{"compound": "Cs2FeGaS4", "space_group": "C2", "system": "+3% biaxial strain in the (001) plane, other dimensions held", "method": "WC", "magnetic moment [μB/atom]": 0.00}
{"compound": "Si3C", "space_group": "P-4m2", "system": "+1.2% biaxial strain in the (001) plane", "method": "Tersoff (force field)", "lowest optical phonon at the zone centre (negative if imaginary) [cm⁻¹]": 332.7}
{"compound": "SnGeO3", "space_group": "R32, #155", "method": "MACE-MPA-0+D3(BJ) (machine-learned potential)", "shear modulus (Hill average) [GPa]": 33.03, "Young's modulus (Hill average) [GPa]": 92.12, "elastic constant C11 [GPa]": 206.7, "elastic constant C12 [GPa]": 146.8, "elastic constant C13 [GPa]": 109.6, "elastic constant C33 [GPa]": 177.8}
{"compound": "Al2GaBN4", "space_group": "P3m1, #156", "method": "DFT (PBE)", "volume [Å³/atom]": 9.8}
{"compound": "wurtzite InN", "method": "GFN1-xTB (tight binding)", "volume [Å³/atom]": 17.4, "measured": "volume = 15.39 Å³/atom (diffraction)"}
{"compound": "CuLa", "space_group": "Pm-3m, #221", "method": "DFT (LDA)", "density of states within about 0.2 eV of the Fermi level [states/eV per atom]": 1.033, "mean Fermi velocity [10⁵ m/s]": 4.782}
{"compound": "Hg6Si2O7", "space_group": "C2/m, #12", "system": "-0.5% [010] uniaxial strain", "method": "DFT (PBEsol)", "longest distance from Si to its first shell of neighbours [Å]": 1.654}
{"compound": "CsH2PO4", "space_group": "P2_1/m, #11", "system": "+1.5% biaxial strain parallel to (001), zero out-of-plane strain", "method": "DFT (PBE)", "electron effective mass [m_e]": 0.49}
{"compound": "MnLu2S4 thiospinel", "system": "uniaxial strain ∥ [110]: +1.5%, transverse dimensions constant", "method": "DFT (PBEsol)", "largest spin moment on one atom [μB]": 4.238, "energy relative to the unstrained cell [meV/atom]": 1.576, "uniaxial stress, positive in tension [GPa]": 1.629}
{"compound": "SnHfO4", "space_group": "P-4m2, #115", "method": "SCAN", "volume [Å³/atom]": 11.1}
{"compound": "Si3C2Ge", "space_group": "Cmc21", "method": "DFT (PBEsol)", "volume [Å³/atom]": 13.0}
{"compound": "BPO4", "space_group": "P1, #1", "method": "DFT (PBEsol)", "density [g/cm³]": 2.915, "mean distance to the nearest neighbour [Å]": 1.461, "lattice constant a [Å]": 4.458, "lattice constant b [Å]": 4.523, "lattice constant c [Å]": 10.20, "measured": "BPO4 (I-4): density = 2.81 g/cm³"}
{"compound": "TiHf5N6", "space_group": "P4/mmm, #123", "system": "uniaxial strain ∥ [100]: +2%, transverse dimensions constant", "method": "DFT (PBEsol)", "density of states within about 0.4 eV of the Fermi level [states/eV per atom]": 0.341, "energy relative to the unstrained cell [meV/atom]": 6.561, "uniaxial stress, positive in tension [GPa]": 9.411}
{"compound": "hexagonal WC", "system": "under an applied pressure of 12 GPa", "method": "PET-MAD-S 1.6 (machine-learned potential)", "volume [Å³/atom]": 10.2, "measured": "WC (P-6m2) at ambient pressure: volume = 10.38 Å³/atom (diffraction)"}
{"compound": "olivine CdLiPO4", "method": "DFT (PBEsol)", "formation energy [eV/atom]": -2.12}
{"compound": "WMo3S5Se3", "space_group": "Pm", "method": "DFT (PBE)", "calculated band gap [eV]": 0.75}
{"compound": "Ti5SnAs6", "space_group": "C2/m", "method": "AM05", "density of states within about 0.4 eV of the Fermi level [states/eV per atom]": 0.623}
{"compound": "InGaBN3", "space_group": "P3m1, #156", "method": "DFT (r2SCAN)", "calculated band gap [eV]": 1.05}
{"compound": "KGaSe2", "space_group": "I-42d", "method": "DFT (PBEsol)", "static dielectric constant": 11.1}
{"compound": "ZnSiO3", "space_group": "C2/m, #12", "method": "DFT (r2SCAN)", "volume [Å³/atom]": 9.4, "measured": "ZnSiO3 (C2/c): volume = 11.05 Å³/atom (diffraction)"}
{"compound": "tetragonal TiPbO3", "space_group": "P4mm, #99", "system": "-1.5% [110] uniaxial strain", "method": "DFT (PBE)", "volume [Å³/atom]": 14.1, "measured": "unstrained TiPbO3 (P4mm): volume = 12.66 Å³/atom (90 K, diffraction)"}
{"compound": "Ag3Zn3Ge2", "space_group": "Pmm2", "system": "+0.8% biaxial strain in the (001) plane", "method": "DFT (PBE)", "density of states within about 0.2 eV of the Fermi level [states/eV per atom]": 0.357, "energy relative to the unstrained cell [meV/atom]": 0.545, "mean in-plane stress, positive in tension [GPa]": 0.552}
{"compound": "GaInO3", "space_group": "R32, #155", "system": "under biaxial strain of -1% in the (0001) plane", "method": "PET-MAD-S 1.6 (machine-learned potential)", "volume [Å³/atom]": 11.0, "measured": "unstrained GaInO3 (P63/mmc): volume = 11.42 Å³/atom (diffraction)"}
{"compound": "SnSSe", "system": "two-dimensional crystal", "method": "DFT (PBE)", "remark": "doubtful", "electron affinity [eV]": 5.45}
{"compound": "ReZnS4", "space_group": "P2/m, #10", "system": "under an applied pressure of 12 GPa", "method": "DFT (PBEsol)", "lattice constant a [Å]": 4.566, "lattice constant b [Å]": 3.559, "lattice constant c [Å]": 5.619, "density [g/cm³]": 6.907, "mean distance to the nearest neighbour [Å]": 2.215, "shortest distance from Re to its first shell of neighbours [Å]": 2.286}
{"compound": "NbTaC2", "space_group": "P-3m1, #164", "method": "DFT (PBEsol)", "density of states within about 0.2 eV of the Fermi level [states/eV per atom]": 0.444, "mean Fermi velocity [10⁵ m/s]": 4.353, "shear modulus (Hill average) [GPa]": 171.4, "Young's modulus (Hill average) [GPa]": 432.4, "elastic constant C11 [GPa]": 523.8, "elastic constant C12 [GPa]": 145.5}
{"compound": "SbScSe2Te", "space_group": "R3m, #160", "method": "HSE03", "calculated band gap [eV]": 0.68}
{"compound": "InYB2N4", "space_group": "Cm, #8", "method": "MACE-MPA-0 (machine-learned potential)", "volume [Å³/atom]": 12.6}
{"compound": "NbTa2C3", "space_group": "Ima2, #46", "system": "lattice parameters set to Ta2NbN3 values", "method": "BLYP", "density of states within about 0.4 eV of the Fermi level [states/eV per atom]": 0.559}
{"compound": "In4NPSb2", "space_group": "R3m, #160", "method": "LAK", "remark": "doubtful: it includes the strain energy of another functional's geometry", "formation energy [eV/atom]": -0.02}
{"compound": "ScGe2SbTe5", "space_group": "P3m1, #156", "system": "+1.5% biaxial strain parallel to (0001), zero out-of-plane strain", "method": "DFT (LDA)", "hole mass (harmonic mean over directions) [m_e]": 0.178}
{"compound": "orthorhombic Ti2La2O7", "space_group": "Cmc2_1, #36", "system": "-1.5% biaxial strain parallel to (010), zero out-of-plane strain", "method": "HSEsol", "calculated band gap [eV]": 4.32, "measured": "unstrained Ti2La2O7 (P21): optical gap = 4.0 eV"}